Compound	Space group	System	Functional	Remark	Result	measured
Ca3Pd2Ga3Ge	P-62m	(10-10) face, 6.3 Å film	DFT (PBEsol)	-	surface formation energy 1.02 J/m^2	-
Y3Sc3IrTe2	P31m	-	HSE06 hybrid DFT	-	near-Fermi-level density of states (DOS, window half-width ≈ 0.4 eV) 0.695 states/eV per atom	-
InAlSe2	P-1	-	PET-OMat-S (machine-learned potential)	-	bulk elastic modulus 11 GPa	-
AuCu	Pm-3m	(110) face, 10.8 Å film	DFT-LDA	-	calculated band gap 0.00 eV	-
Rh	Fm-3m	Mg substituting for Rh, 1 in 27	r2SCAN meta-GGA	-	substitutional energy -0.70 eV	-
Mg2Y	I41/amd	(001) face, 6.9 Å film	DFT-LDA	-	calculated band gap 0.00 eV	-
CdHg2Zn2S5	R3m	(11-20) face, 8.0 Å film	HSEsol+SOC	-	calculated band gap 2.24 eV	-
ScAl2N3	P-6m2	neutral vacancy on the nitrogen sublattice (next to 3 Al and 2 Sc), 48-atom cell	HSE06 hybrid DFT	-	calculated width of the largest electronic gap close to EF 2.211 eV; calculated energy gap between occupied and unoccupied states 0.000 eV	-
Rh14CuAl	P4/mmm	neutral vacancy on the rhodium sublattice (site 5 of 5), 32-atom cell	HSE06 hybrid DFT	-	near-Fermi-level density of states (DOS, window half-width ≈ 0.4 eV) 0.846 states/eV per atom	-
Au2CuSnTe4	I-42m	neutral gold on the tin site, 32-atom cell, from the pure elements	WC	doubtful: it includes the strain energy of another functional's geometry	formation energy 1.18 eV	-
TiSbSe4	-	neutral Se vacancy (next to 2 Sb and 1 Ti) in a sheet, 36-atom cell, from the pure elements	HSE06 hybrid DFT	doubtful: it includes the strain energy of another functional's geometry	formation energy 0.19 eV	-
La3Pt2Ge4	C2/m	-	r2SCAN meta-GGA	-	near-Fermi-level density of states (DOS, window half-width ≈ 0.4 eV) 0.474 states/eV per atom	-
Ba6O5F	C2/m	(010) face, 11.6 Å film	optB88-vdW	doubtful: it includes the strain energy of another functional's geometry	surface formation energy 1.30 J/m^2	-
La6MoO12	R-3	-	DFT (PBEsol)	-	Voigt–Reuss–Hill shear modulus 53.84 GPa; modulus of elasticity (Hill average) 142.2 GPa; elastic modulus C11 205.2 GPa; elastic modulus C12 107.3 GPa	-
hexagonal YGaO3	P63cm	tantalum-for-gallium substitution, 1 in 6	HSE06 hybrid DFT	-	calculated width of the largest electronic gap close to EF 2.267 eV; calculated energy gap between occupied and unoccupied states 2.078 eV	-
WRh	P4/mmm	(101) face, 6.7 Å film	DFT (PBEsol)	-	near-Fermi-level density of states (DOS, window half-width ≈ 0.2 eV) 0.867 states/eV per atom	-
W2Co3Ni3	R32	(10-10) surface, 9.7 Å film	WC	-	near-Fermi-level density of states (DOS, window half-width ≈ 0.2 eV) 1.021 states/eV per atom	-
Ba2N6BrCl	Pm	-	RS-DDH	-	threshold energy for strong absorption (10 per micrometer) 6.802 eV; R(589 nm) 8.462 %; real refractive index (589 nm) 1.821; optical constant k at λ = 589 nm 0.000; real refractive index (193 nm) 2.413; optical constant k at λ = 193 nm 0.001	-
TiNb4TaC6	P1	neutral vacancy on the carbon sublattice (next to 4 Nb and 2 Ta), 36-atom cell	HSE12s	-	near-Fermi-level density of states (DOS, window half-width ≈ 0.4 eV) 0.276 states/eV per atom	-
zircon lutetium orthovanadate	-	strontium-for-lutetium substitution, 1 in 6	WC	doubtful: the moment doesn't fit the electron count, so bands are partly filled on this k-mesh	M_tot per cell 0.847 Bohr magnetons; largest local magnetic moment (spin contribution) 0.069 Bohr magnetons	-
MgTiNi	P4/nmm	neutral magnesium on the nickel site, 24-atom cell, from the pure elements	r2SCAN meta-GGA	-	formation energy 1.41 eV	-
Mg3ZnO4	P4/nmm	-	r2SCAN+rVV10	-	volume per atom 9.3 Å3/atom	-
VMoO5	P4/n	-	OFR2	-	near-Fermi-level density of states (DOS, window half-width ≈ 0.4 eV) 0.153 states/eV per atom; near-EF spin polarization 29.20 %; largest local magnetic moment (spin contribution) 0.750 Bohr magnetons	ordered moment 0.41 μB (for V, 2 K, neutron powder diffraction)
NiAs-type aluminum phosphide	P63/mmc	silicon-for-phosphorus substitution, 6.25% Si	MGGAC	-	near-Fermi-level density of states (DOS, window half-width ≈ 0.4 eV) 0.153 states/eV per atom	-
SrMnSb2	P4/nmm	(100) face, 4.4 Å film	SCAN+rVV10	not the ground state; doubtful	work function 4.01 eV	-
Sc2Zn2O5	R3m	neutral zinc on the scandium site (5-fold site), 36-atom cell	r2SCAN+rVV10	-	calculated width of the largest electronic gap close to EF 2.929 eV; calculated energy gap between occupied and unoccupied states 0.000 eV	-
Ru2Al3	I4/mmm	bismuth-for-aluminum substitution (next to 6 Al and 8 Ru), 1 in 15	DFT (PBEsol)	-	near-Fermi-level density of states (DOS, window half-width ≈ 0.4 eV) 0.252 states/eV per atom	-
Y3Zn2Al3	Cmcm	-	r2SCAN+D3(BJ)-ATM	-	ΔEf -0.51 eV per atom	-
Sn3S4Se2	C2/m	two-dimensional crystal, 1 layer	r2SCAN+D3(BJ)	-	ionization potential 6.49 eV	-
CsNaPbF6	P312	neutral H interstitial, 27-atom cell	DD-r2SCANH	-	calculated energy gap between occupied and unoccupied states 4.800 eV; M_tot per cell 1 Bohr magnetons; largest local magnetic moment (spin contribution) 0.230 Bohr magnetons	-
MgCdZn3Te5	Imm2	-	DFT-LDA	-	volume per atom 30.0 Å3/atom	-
calcium iridate	Pnma	(001) face, 7.9 Å film	HSE06 hybrid DFT	doubtful: it includes the strain energy of another functional's geometry	surface formation energy 1.62 J/m^2	-